Calculated properties

optPBE-vdW run on ZrPd2Si2 (#139), arsenic at the silicon position (As_Si), 1 in every 10 substituted finished: DOS within ~0.4 eV of EF = 0.501 states/eV per atom
r2SCAN meta-GGA run on YNiGe (#62) finished: lattice parameter a = 6.927 Å, cell length b = 4.210 Å, lattice constant c = 7.255 Å [lab value: a = 6.9, b = 4.203, c = 7.287 Å (Guinier powder X-ray diffraction, on the paper's own axes)]
r2SCAN+rVV10 run on Co3Ni4 (#139), zinc at the cobalt position (Zn_Co) (next to 4 Co and 8 Ni), dopant: Zn, 16.7% finished: DOS within ~0.4 eV of EF = 0.944 states/eV per atom, electron spin polarization in an energy window around EF = -69.07 %, net spin magnetization integrated over the cell = 14.3 Bohr magnetons, maximum local spin moment = 1.966 Bohr magnetons
HISS+SOC run on Pb4SnS3Se2 (#44), (1 0 0) face, 8.4 Å slab finished: theoretical energy band gap = 1.38 eV
DFT (PBEsol) run on Mg15Sb (P-6m2), neutral Ar interstitial, 48-atom cell, Sb-rich finished: formation energy E_f = 4.16 eV
MACE-MPA-0+D3(BJ) (machine-learned potential) run on AlBNP (#160), neutral phosphorus vacancy (V_P), supercell size: 64 atoms, reference: pure elements finished: formation energy E_f = 2.99 eV
DFT-LDA run on Hg3Zn4S7 (#119), neutral sulfur vacancy (V_S) (site 3 of 4), supercell size: 28 atoms, reference: pure elements (remark: doubtful: it includes the strain energy of another functional's geometry) finished: formation energy E_f = 3.00 eV
OFR2 run on calcium diantimonide (#70), bismuth at the antimony position (Bi_Sb) (next to 4 Ca and 8 Sb), 1 in every 16 substituted (remark: doubtful: it includes the strain energy of another functional's geometry) finished: substitution energy = 0.10 eV
HISS run on Sr3Pd2Ge4 (#12), (0 0 1) face, 17.5 Å slab finished: DOS within ~0.2 eV of EF = 0.265 states/eV per atom
r2SCAN meta-GGA run on ordered Cd0.5Zn0.5Se (#31), (1 0 0) face, 6.2 Å slab finished: IP = 6.10 eV
r2SCAN meta-GGA run on ScTiPd6 (#123), gold at the palladium position (Au_Pd) (next to 8 Pd and 4 Ti), 1 in every 24 substituted finished: lattice parameter a = 3.946 Å, lattice constant c = 7.847 Å, average distance from the impurity site to the 12 nearest atoms = 2.780 Å, volumetric strain based on volume per atom = 0.491 %
r2SCAN meta-GGA run on Pb2CdS3 (#44), (1 0 0) face, 4.2 Å slab finished: IP = 5.31 eV
DFT (PBEsol) run on TlZnCl3 (Cc), neutral Cl vacancy (site 1 of 3), 30-atom cell finished: theoretical largest eigenvalue gap in the neighborhood of the Fermi level = 2.005 eV, theoretical energy gap between occupied and unoccupied states = 0.580 eV
BEEF-vdW run on ZrPtIn (#216), cobalt at the platinum position (Co_Pt), 1 in every 8 substituted finished: substitution energy = 1.71 eV
BEEF-vdW run on MgSn2 (#155), zinc at the magnesium position (Zn_Mg), 1 in every 8 substituted (remark: doubtful) finished: DOS within ~0.4 eV of EF = 0.437 states/eV per atom
r2SCAN meta-GGA run on HfNi4Al3 (#123) finished: DOS within ~0.4 eV of EF = 0.503 states/eV per atom
EV93 run on GdAl2Si2 (#164), (11-20) face, 4.2 Å slab finished: magnetic moment per atom = 1.40 μ_B/atom
rSCAN run on TiO2-II (Pbcn), Ag substituting for Ti, 25% Ag finished: theoretical largest eigenvalue gap in the neighborhood of the Fermi level = 1.567 eV, theoretical energy gap between occupied and unoccupied states = 0.000 eV [lab value: TiO2 (Pbcn): band gap 3.18 eV (powder, nanostructure, valence-loss EELS and UV-VIS diffuse reflectance)]
vdW-DF-cx run on FrScSe2 (#194), bismuth at the selenium position (Bi_Se), 1 in every 16 substituted (remark: doubtful: the moment doesn't fit the electron count, so bands are partly filled on this k-mesh) finished: theoretical largest eigenvalue gap in the neighborhood of the Fermi level = 0.434 eV, theoretical energy gap between occupied and unoccupied states = 0.000 eV
DFT (PBEsol) run on CaNb2Ru3 (#123) finished: incompressibility = 151 GPa
DFT (PBEsol) run on Ta4Nb4Mo, (110) surface slab, ~14 Å thick, indexed on the ordered crystal's axes, outermost Nb replaced by Ti finished: magnetic moment per atom = 0.26 μ_B/atom
r2SCAN+D3(BJ) run on In3AlSe6 (Cm), Bi substituting for Se (site 2 of 6), 1 in 18 (remark: doubtful) finished: substitution energy = 1.87 eV
DFT (PBEsol) run on Fe3Co4 (#139), (1 0 1) face, 8.3 Å slab finished: surface energy = 3.00 J m⁻²
r2SCAN meta-GGA run on MgCd2S3 (#156), gallium at the cadmium position (Ga_Cd) (site 4 of 4), 1 in every 12 substituted (remark: doubtful) finished: substitution energy = 1.13 eV